First-principles data

compound & symmetry & case & method & remark & result & measured \\
\hline
BiInO3 & Pna21 & +2.25% biaxial strain in the (100) plane, other dimensions held & HSE06 & - & calculated band gap 4.2 eV & - \\
La$_{4}$NiPdN$_{4}$ & Cmmm & - & PBEsol+DMFT & - & largest lasting moment of a d shell in the paramagnet 0.006 μB; largest instantaneous moment of a d shell 0.782 μB; mass enhancement of the quasiparticles 1.010 & - \\
Sc$_{4}$BiSe$_{3}$ & Fmmm & - & SevenNet-0 (machine-learned potential) & - & volume 23 Å³ per atom & - \\
MAX-phase Zr$_{2}$GaC & - & - & MS-PBEl & - & density of states within about 0.2 eV of the Fermi level 0.338 states/eV per atom & - \\
HfVSb & I4/mmm & biaxially strained by +1% in the (110) plane, cell otherwise fixed & PBEsol & - & calculated band gap 0.0 eV & - \\
Co$_{2}$FeSi & P4$_{2}$/mmc & - & r2SCAN & doubtful: it includes the strain energy of another functional's geometry & energy of formation -0.3 eV per atom & Co2FeSi (Fm-3m): formation enthalpy = -154 kJ/mol (powder, 298 K, high-temperature direct synthesis calorimetry) \\
Ag$_{2}$AlGaSe$_{4}$ & I$\bar{4}$ & biaxial ε$_{∥}$ = -1.6%, (001) plane & PET-MAD-S 1.6 (machine-learned potential) & - & volume 25 Å³ per atom & - \\
hexagonal hafnium diboride & - & uniaxially strained by +1% along [1$\bar{1}$00] & r2SCAN & - & mean transverse strain -0.148 % & - \\
Ga$_{2}$NAs & R3m & biaxial ε$_{∥}$ = +0.8%, (0001) plane & SevenNet-0 (machine-learned potential) & - & volume 18 Å³ per atom & - \\
copper aluminium disulphide (CuAlS$_{2}$) & R$\bar{3}$m & - & r2SCAN & - & energy of formation -0.9 eV per atom & - \\
UPt$_{2}$In & Fm$\bar{3}$m & - & PBEsol & not the ground state & elastic constant C12 135.1 GPa; elastic constant C44 17.12 GPa; largest spin moment on one atom 1.502 μB; Poisson's ratio (Hill average) 0.428; longitudinal speed of sound in a polycrystal 3.474 km/s; transverse speed of sound in a polycrystal 1.229 km/s & - \\
TaB3 & R-3m & - & LDA (VWN) & - & density of states within about 0.2 eV of the Fermi level 0.083 states/eV per atom & - \\